Calculated properties

[PBEsol] hexagonal NaPt3B (space group P6/mmm), neutral boron self-interstitial (B_i), 30-site supercell, all Δμ = 0 relative to the elemental phases: formation energy E_f = -0.15 eV
[PBE] Sn (space group Fm-3m), (111) surface, 16.4 Å film: surface energy per unit area = 0.30 J/m²; vs experiment: Sn (I41/amd): mean surface energy 0.685 J/m² (in Sn vapour, wire stretching)
[PBE] orthorhombic Ga3AlAs4 (space group Amm2), silicon substituting for aluminum (SiAl), 1/4 substitution (remark: doubtful): cell length a = 4.082 Å, cell length b = 8.133 Å, lattice parameter c = 11.49 Å
[PBEsol] B1 CsI, (0 0 1) slab, d_slab = 3.8 Å: ionization potential = 5.37 eV; vs experiment: CsI (Pm-3m): ionisation energy 6.4 eV (photoemission threshold)
[PBE] fcc Ni: density of states within about 0.4 eV of the Fermi energy = 1.548 states/eV per atom, degree of spin polarisation around EF = -68.82 %, maximum spin magnetic moment on a single atom = 0.649 Bohr magnetons, ħω_p (directional average) = 6.989 eV, orientation-averaged ρλ product = 4.165 10⁻¹⁶ Ω m²; vs experiment: ordered moment 0.6 μB (fcc, for Ni, 0 K, neutron diffraction), plasma energy 4.9 eV; Ni (Fm-3m): product of resistivity and mean free path 18.3 10⁻¹⁶ Ω m² (film, 295 K, by Fuchs' model, Fuchs-Sondheimer fit of resistivity against thickness)
[PBEsol] monoclinic HgZnS2O8 (space group Pm): formation energy = -1.28 eV per atom
[LDA] RuGa3 (space group P42/mnm), neutral Ga vacancy (3-fold site), 32-atom cell, Ru-rich: formation energy E_f = 2.50 eV
[PBE+D3(BJ)] monoclinic ZrSnS4 (space group P2/m), ultrathin sheet, 1 monolayer: average nearest-neighbor distance = 2.560 Å, thickness excluding van der Waals radii = 2.954 Å, cell length a = 3.646 Å, cell length b = 6.396 Å